Calculated properties

Crystal, Space group, Functional, Calculated bandgap energy [eV], expt.
FeCo4Ni7, P-1, DFT (r2SCAN), 0.0, -
CdGaSbTe, I212121, DFT (r2SCAN), 0.6, -
chalcopyrite ZnSiSb2, -, HSE06+D3, 1.2, -
HfSnO4, "P2/c, monoclinic", r2SCANh, 5.1, -
ReGa26As27, F-43m, r2SCANh, 0.9, -
Rb2KGdI6, "C2, monoclinic", hybrid DFT (HSE06), 4.2, -
KMgAsO4, "P2_1, monoclinic", DFT (r2SCAN), 4.5, -
MgInF5, "C2/c, monoclinic", hybrid DFT (HSE06), 7.1, -
MgGa2SiN4, Pmn21, hybrid DFT (HSE06), 4.5, -
Mg8Hg3SnSe12, "P1, triclinic", HSEsol, 1.2, -
Ca3Al3SbSi2O14, "P321, trigonal", DFT (r2SCAN), 4.9, -
Sr2SiS4, P21/m, hybrid DFT (HSE06), 4.0, "optical gap = 4.35 eV (roughly, the onset of absorption, at an unstated temperature, by diffuse reflectance, on a powder)"